DFT-r2SCAN run on Ge₉SnSi₂ in Cm, +1.5% [010] uniaxial strain finished: longest Sn–neighbour distance in the first coordination sphere = 2.608 Å, ⟨ε_⊥⟩ = -0.261 %
DFT (LDA) run on Cs₂MnSe₂ in Ibam (remark: doubtful) finished: harmonic mean of the directional hole effective masses = 1.479 mₑ
AM05 run on HfTiO₄ (hafnium titanate) in Cmmm (remark: doubtful: it includes the strain energy of another functional's geometry) finished: energy relative to the P4̄m2 phase = -66.83 meV per atom
optB88-vdW run on Cs₄V₂S₅ in Cm (remark: doubtful: it includes the strain energy of another functional's geometry) finished: formation energy per atom = -1.1 eV atom⁻¹
vdW-DF-cx run on InAlS₃ in Cm (remark: doubtful: it includes the strain energy of another functional's geometry) finished: formation energy per atom = -0.9 eV atom⁻¹
SevenNet-0 (machine-learned potential) run on HfZr3O8 in I-42m finished: average volume per atom = 12 A^3/atom
DFT-r2SCAN run on WMo₃S₃Se₅ in P3m1, [0001]–[11̄00] shear strain: +4.5% finished: calculated band gap E_g = 0.3 eV
mBJ run on Ga3InAs3Sb in Cm finished: calculated band gap E_g = 0.8 eV
DFT-PBEsol run on SnSeTe, sheet, on the lattice of WSeTe (remark: doubtful) finished: workfunction = 5.5 eV
DFT-PBE run on BaHf2O5 in C2/m finished: average volume per atom = 15 A^3/atom
DFT (LDA) run on NbZrN₂ in P6̄m2 finished: average volume per atom = 11 A^3/atom
DFT-PBE run on Mn2SeTe in R-3m finished: total magnetic moment per atom = 0.0 μ_B/atom
PBE0 run on GeBi₄Te₇ in P3̄m1, [11̄00]–[0001] shear strain: +2.25% finished: calculated band gap E_g = 1.3 eV [experimental value: unstrained GeBi4Te7 (P-3m1): band gap = 0.21 eV (powder, temperature dependence of resistivity in the intrinsic region)]
PBE+D3(BJ) run on CuSbF₂Br₂ in P4mm finished: formation energy per atom = -1.2 eV atom⁻¹
PET-OMAD-S (machine-learned potential) run on Si2N2O in Cmc21, at 8 GPa finished: average volume per atom = 11 A^3/atom [experimental value: Si2N2O (Cmc21) at ambient pressure: volume = 11.76 Å³/atom (diffraction)]
DFT-PBEsol run on SnS (stannous sulfide) in Pnma finished: a-axis lattice constant = 11.14 Å, unit-cell parameter b = 3.989 Å, c lattice constant = 4.228 Å, density = 5.332 g/cm^3, mean nearest-neighbour distance = 2.625 Å, shortest Sn–X distance (X in the first shell) = 2.625 Å [experimental value: a = 11.19, b = 3.98, c = 4.33 Å (295 K, synchrotron powder XRD, on the paper's own axes), density = 5.197 g/cm³ (herzenbergite, calculated from cell, X-ray)]
DFT (LDA) run on InAlSb₂ in R3m finished: density = 5.137 g/cm^3, mean nearest-neighbour distance = 2.687 Å, a-axis lattice constant = 4.449 Å, c lattice constant = 21.79 Å, mean distance d_avg of the 4 nearest atoms from the Al site = 2.683 Å
DFT-r2SCAN run on CuAu-ordered InGaSb₂, [100]–[001] shear strain: +3.6% finished: E_strained − E_unstrained = 4.111 meV per atom, σ_shear = 1.187 GPa
DFT-PBEsol run on Ti2Nb3CN4 in Immm, +2.4% biaxial strain in the (010) plane finished: longest N–neighbour distance in the first coordination sphere = 2.246 Å, ε_zz (z normal to the (010) plane) = -1.096 %
DFT-PBEsol run on Cu₂O (red copper oxide) in R3̄m finished: lowest q = 0 optical phonon frequency ν_opt (minus sign if imaginary) = 72.65 cm^-1
DFT-PBEsol run on RbSbF₆ (rubidium hexafluoroantimonate) in R3̄, at the lattice parameters of CsSbF₆ (remark: without LO-TO splitting) finished: maximum zone-center phonon frequency (no LO-TO splitting) = 628 cm^-1
DFT-HSE06 run on Na₄CuPdF₈ in P1̄, (100) biaxial strain, ε = +0.8% finished: total magnetic moment per atom = 0.1 μ_B/atom
MACE-MPA-0 (machine-learned potential) run on Ge₂Bi₂SeTe₄ in Cm finished: formation energy per atom = -0.2 eV atom⁻¹
DFT-r2SCAN run on Sr2ZrHfO6 in Fm-3m finished: density = 6.385 g/cm^3, mean nearest-neighbour distance = 2.228 Å, a-axis lattice constant = 8.256 Å, mean distance d_avg of the 6 nearest atoms from the Hf site = 2.053 Å
WC run on L12 Fe₃Ge finished: total magnetic moment per atom = 1.6 μ_B/atom [experimental value: net moment = 1.65 μB/atom (by magnetisation measurements)]
DFT-PBEsol run on Co₄NiSi₁₀ in R3̄m, [11̄00]–[0001] shear strain: +1.5% finished: N(E) within ~0.4 eV of E_F = 0.296 states/eV per atom, E_strained − E_unstrained = 0.648 meV per atom, σ_shear = 1.098 GPa
MACE-MPA-0 (machine-learned potential) run on InAlPSb in Pmm2, +4.5% shear strain between [010] and [100] finished: lowest q = 0 optical phonon frequency ν_opt (minus sign if imaginary) = 66.02 cm^-1
HSE06@PBE run on PtS₂ (platinum disulphide), nanosheet, strained +1.2% along both in-plane axes finished: calculated band gap E_g = 2.5 eV
rSCAN run on AlSb in F-43m finished: bulk modulus B = 56 GPa [experimental value: bulk modulus = 58.1 GPa]
HSE06@PBE run on OsSnO in Pmn2₁ (remark: doubtful: the step to a band edge, which was taken from another method's bands, may not hold here) finished: calculated lowest direct bandgap = 1.404 eV
PBE+D3 run on PbGeO₂S₂ in Cmmm finished: N(E) within ~0.2 eV of E_F = 0.539 states/eV per atom
MACE-MPA-0 (machine-learned potential) run on HfNiPb5 in P4/mmm finished: lowest q = 0 optical phonon frequency ν_opt (minus sign if imaginary) = -42.92 cm^-1